DFT results

Formula; Symmetry; Case; experimental value; Method; Remark; Atomic volume [Å3/atom]
Cs4BiSb3N4; Cm; -; -; DFT-HSE06; doubtful: it relaxed to a cell whose proportions differ from the given one's by over 8%; 41.6
delta-Sb2Te; -; [1-100] axis strained uniaxially by -1.6%; -; vdW-DF; -; 37.0
CsInH4; F-43m; -; -; r2SCAN+D3(BJ); -; 21.9
Ru3AgNi2; P3m1; -; -; DFT-PBEsol; -; 13.1
4H-germanium; -; under biaxial strain of +3.6% in the (11-20) plane; unstrained Ge (Fd-3m): volume 22.64 Å³/atom (298 K, diffraction); optPBE-vdW; -; 25.4
La2InSn3Al4; Amm2; -; -; DFT-r2SCAN; doubtful: it relaxed to a cell whose proportions differ from the given one's by over 8%; 24.9
CaPtAs2O8; C2/m; -; -; r2SCAN+SOC; -; 13.0
Ta4GaInC2; P-6m2; -; -; DFT-r2SCAN; -; 14.8
rhombohedral aluminum carbide; R-3m; [1-100] axis strained uniaxially by -1.5%; unstrained Al4C3 (R-3m): volume 11.42 Å³/atom (diffraction); DFT-r2SCAN; -; 11.3
MoN; Pm-3m; -; MoN (P63mc): volume 10.01 Å³/atom (diffraction); DFT (LDA); -; 11.1
vanadium (V); Pm-3n; -; V (Im-3m): volume 13.88 Å³/atom (diffraction); DFT-HSE06; -; 13.3
W2STeSe2; Cm; -; -; rVV10; doubtful: it relaxed to a cell whose proportions differ from the given one's by over 8%; 21.9
MgCu2SiS4; I-42m; under biaxial strain of +0.75% in the (001) plane; unstrained MgCu2SiS4 (Pmn21): volume 18.83 Å³/atom (293 K, diffraction); r2SCAN+D3(BJ); -; 18.4
NaZnAs; P63/mmc; -; -; WC; -; 21.6
MgCu2GeTe4; I-42m; at 6 GPa; -; DFT-PBEsol; -; 25.4
MgTiCu4; F-43m; -; -; DFT-r2SCAN; -; 13.5